Computed values

compound  symmetry  system  theory  remark  result  expt.
NaB₃CN₂  No. 38  -  r2SCAN  -  calculated band gap 1.09 eV  -
half-Heusler LuPtBi  -  -  r2SCAN  -  density 13.25 g/cm³; energy above competing phases -172 meV/atom; cohesive energy 5.19 eV/atom; states at Fermi level 0.03 per eV per atom  -
YPt₂Al₂  No. 129  -  r2SCAN  -  magnetic moment 0.00 μB per atom  -
Fe₂AlMoO₆  No. 1  -  r2SCAN+U  -  density 5.32 g/cm³; energy above competing phases 67 meV/atom  -
Ta₂ZnAl₃  No. 194  -  r2SCAN  -  shear modulus 115 GPa; Young's modulus 281 GPa  -
Ra₂ZnSb₂  No. 72  -  r2SCAN+rVV10  -  density 6.66 g/cm³; energy above competing phases -49 meV/atom; cohesive energy 3.09 eV/atom  -
scandium oxybromide  No. 59  -  r2SCAN+D4  -  magnetic moment 0.00 μB per atom  -
Ho₃Al₁₁  No. 71  -  PBE  -  formation energy -0.32 eV per atom  -
CsMnSe2  I-4m2  -  r2SCAN+rVV10  -  magnetic moment 1.00 μB per atom  -
elpasolite Cs₂NaInF₆  -  -  r2SCAN  -  density 4.90 g/cm³; cohesive energy 4.03 eV/atom  density = 4.87 g/cm³ (K2NaCrF6 type, X-ray density)
LaOS  Cmce  -  HSE06  -  volume 19.4 Å³ per atom  volume = 19.43 Å³/atom (diffraction)
IrPS  P213  -  r2SCAN  -  formation energy -0.87 eV per atom  -
Ca₆PtPbN₂  No. 225  -  r2SCAN  -  shear modulus 48.8 GPa; Young's modulus 116 GPa  -
Sr₂LaN₂Cl  No. 164  -  HSE06  -  volume 21.3 Å³ per atom  -
BaPtAs  No. 187  -  r2SCAN  -  formation energy -1.14 eV per atom  -
CuMn2Se4  Fd-3m  transition: Curie  PBE force theorem, Monte Carlo  -  Curie temperature by the force theorem 202 K  -
NaTlGa₂Se₄  No. 97  -  HSE06  -  calculated least direct gap 2.85 eV  -
K₂Na₄Te₃  No. 139  -  r2SCAN  -  electronic permittivity by r2SCAN 3.88  -
MnH2BO3(OH)  P21  -  PBE  -  lead of parallel spins over the best other order -186 meV per magnetic atom  -
cubic perovskite PbMoO3  Pm-3m  -  r2SCAN+rVV10  -  magnetic moment 0.00 μB per atom  -
Li₃LuO₃  No. 14  -  HSEsol  -  formation energy -2.59 eV per atom  -
4H-strontium manganite  -  -  r2SCAN  -  magnetic moment 0.00 μB per atom  -
CeBr3  P63/m  -  r2SCAN  -  formation energy -2.20 eV per atom  formation enthalpy = -891.4 kJ/mol (298 K)
GdCoIrSi₂  No. 119  -  r2SCAN  -  magnetic moment 0.00 μB per atom  -
HoTi₂B₆  No. 191  -  PBE  -  shear modulus 225.6 GPa; Young's modulus 504 GPa  -
tetragonal MnFeAs  P4/nmm  -  r2SCAN  -  largest atomic moment 3.85 μB; magnetisation 0.74 T; size of the spin polarisation at Fermi level 54 %; lead of parallel spins over the best other order -118 meV per magnetic atom  ordered moment = 3.6 μB (Cu2Sb type, for Mn, M(II) site, mainly Mn)
RbCr₂F₆  No. 5  -  r2SCAN+U  -  largest atomic moment 3.09 μB; magnetisation 0.00 T; lead of parallel spins over the best other order -5.6 meV per magnetic atom  -
Co₂NiGe₂  No. 187  -  r2SCAN  -  formation energy -0.07 eV per atom  -
NaLi5B2N4  Cmcm  -  r2SCAN  -  volume 9.9 Å³ per atom  -
SnBrCl  Pnma  -  r2SCAN+rVV10  -  density 4.56 g/cm³; energy above competing phases -13 meV/atom; cohesive energy 3.12 eV/atom  -
RbZnAs  No. 194  -  r2SCAN+rVV10  -  volume 27.8 Å³ per atom  -
Ca₄FeO₅  No. 166  -  r2SCAN  the magnetic order is undecided  largest atomic moment 3.52 μB; magnetisation 0.36 T; lead of parallel spins over the best other order 0.0 meV per magnetic atom  -